First-principles data

Q: What does BEEF-vdW give for Rb₂TlKH₄ (Cmmm, #65)?
A: The mean electron mass is 0.60 electron masses.

Q: What does GGA-PBEsol give for BaZnLa₂O₅ (Immm, #71)?
A: The energy of formation is -2.83 eV per atom.

Q: What does r²SCAN give for RbIBr₂ (R3̄m, #166)?
A: The static permittivity is 5.4.

Task: estimate the GGA-PBEsol result for In₂GaAl₂N₅ (Cm, #8) (remark: doubtful).
Answer: mean electronic relative permittivity 6.240 and long-wavelength refractive index (mean over directions) 2.498

Task: estimate the HSE06 result for MnSnTaS₆ (P3m1, #156).
Answer: density of states within about 0.2 eV of the Fermi level 0.228 states/eV per atom, spin polarisation near the Fermi level 33.57 % and largest spin moment on one atom 3.557 μB

Task: estimate the HSE06 result for Ba₃Lu₂O₇ (I4/mmm, #139).
Answer: energy of formation -2.65 eV per atom

Task: estimate the GGA-PBEsol result for HgCd₃O₄ (Pmmm, #47).
Answer: volume 13.2 Å³ per atom

Q: What does MACE-MPA-0 (machine-learned potential) give for Li₂Tl₂STe₃ (C2, #5) (+1% equibiaxial strain in (001), other strain components zero)?
A: The energy relative to the unstrained cell is 1.131 meV/atom and the mean in-plane stress, positive in tension is 0.561 GPa.

Task: estimate the PET-OMat-S (machine-learned potential) result for WGeSi (P4/mmm, #123).
Answer: elastic constant C44 143.7 GPa, Poisson's ratio (Hill average) 0.199, longitudinal speed of sound in a polycrystal 5.921 km/s, transverse speed of sound in a polycrystal 3.628 km/s and elastic Debye temperature 488.8 K

Task: estimate the r²SCAN result for MoNiGa (I4mm, #107) (remark: without LO-TO splitting).
Answer: top optical phonon 243 cm⁻¹

Task: estimate the SCAN+rVV10 result for rocksalt CaO (Fm3̄m, #225) (pressurized to 12 GPa).
Answer: volume 12.6 Å³ per atom
In experiments on CaO (Fm-3m) at ambient pressure, the volume is 13.92 Å³/atom (300 K, diffraction).

Q: What does r²SCAN give for 10H-SiC (P3m1, #156) (ε_biax = -0.5% in the (101̄0) plane)?
A: The energy relative to the unstrained cell is 0.937 meV/atom and the mean in-plane stress, positive in tension is -2.933 GPa.